DFT results

crystal	symmetry	system	theory	remark	result	experimental value
Pb3SnSe3S	Cm, No. 8	-	DFT (r2SCAN)	-	volumetric mass density 7.378 g/cm^3; mean NN distance 2.941 Å; lattice constant a 14.33 Å; b lattice parameter 4.303 Å; length of lattice vector c 7.495 Å; β angle of the conventional unit cell 100.5 deg	-
Sc2NbVSi2	P-4m2, No. 115	-	DFT (PBEsol)	doubtful	total magnetic moment per atom 0.06 μB/atom	-
Ba4ZnCd3Sn4	Imm2	-	DFT (r2SCAN)	-	DOS near E_F (about ±0.4 eV) 0.279 states/eV per atom; highest phonon frequency at q = 0 for the cell used in the calculation 161.8 cm⁻¹	-
TaAu3	P-6m2, No. 187	-	EAM (force field)	-	volume per atom 17.5 Å^3/atom	-
Ga7P4As2Sb	R3m, No. 160	-	DFT (PBEsol)	-	lowest optical-branch frequency at the BZ center (negative for an imaginary mode) 34.13 cm⁻¹; lattice thermal conductivity at 300 K, averaged over x, y and z 18.61 W m⁻¹ K⁻¹; lattice thermal conductivity perpendicular to the c axis at 300 K 22.35 W m⁻¹ K⁻¹; lattice thermal conductivity parallel to c (300 K) 11.12 W m⁻¹ K⁻¹; directionally averaged lattice thermal conductivity at 300 K without isotope scattering 19.12 W m⁻¹ K⁻¹	-
V5Ni	P-1, No. 2	-	DFT (PBEsol)	-	DOS near E_F (about ±0.4 eV) 1.093 states/eV per atom; highest phonon frequency at q = 0 for the cell used in the calculation 315.2 cm⁻¹	-
cubic BAs	F-43m, No. 216	-	MS-PBEl	-	volume per atom 13.9 Å^3/atom	volume = 13.63 Å³/atom (diffraction)
YZr2Al6	P6/mmm, No. 191	-	DFT (r2SCAN)	-	calculated E_g 0.00 eV	-
AuAg2Zn	C2/m, No. 12	-	DFT (PBEsol)	-	DOS near E_F (about ±0.4 eV) 0.288 states/eV per atom	-
ScGa2AlO6	R-3, No. 148	-	MACE-MPA-0 (machine-learned potential)	-	Hill shear modulus 90.88 GPa; E_Hill 229.7 GPa; elastic stiffness coefficient c11 347.3 GPa; elastic stiffness coefficient c12 133.0 GPa; elastic stiffness coefficient c13 69.88 GPa; elastic stiffness coefficient c33 254.0 GPa	-
MgTa2Ti	P4/mmm, No. 123	-	DFT (r2SCAN)	without LO-TO splitting	highest phonon wavenumber at q = 0 (without LO–TO splitting) 252 cm⁻¹	-
VRu2Zn	P4/mmm	at 8 GPa	vdW-DF3-opt2	-	calculated E_g 0.00 eV	-
2H-WS2	-	+1% axial strain in the [11-20] direction	GFN1-xTB (tight binding)	doubtful: it relaxed to a cell whose proportions differ from the given one's by over 8%	strain energy per atom 1.008 meV/atom; applied uniaxial stress (σ > 0 for tension) 1.872 GPa	-
PInO3	Cmc2_1, No. 36	-	DFT (r2SCAN)	-	volume per atom 13.4 Å^3/atom	-
Ir2CuAl4	R-3m, No. 166	-	hybrid DFT (HSE06)	-	elastic stiffness coefficient c33 289.9 GPa; elastic stiffness coefficient c44 64.60 GPa; Poisson's ratio (Hill) 0.299; longitudinal wave velocity of the polycrystalline aggregate 5.549 km s⁻¹; transverse sound velocity v_t of the polycrystalline aggregate 2.971 km s⁻¹; Debye temperature derived from elastic moduli 404.3 K	-
RbKSe	P4/nmm	-	DFT (PBEsol)	-	hole conductivity effective mass (directional harmonic mean) 1.535 mₑ; Hill shear modulus 7.46 GPa; E_Hill 19.33 GPa; elastic stiffness coefficient c11 27.13 GPa; elastic stiffness coefficient c12 4.92 GPa	-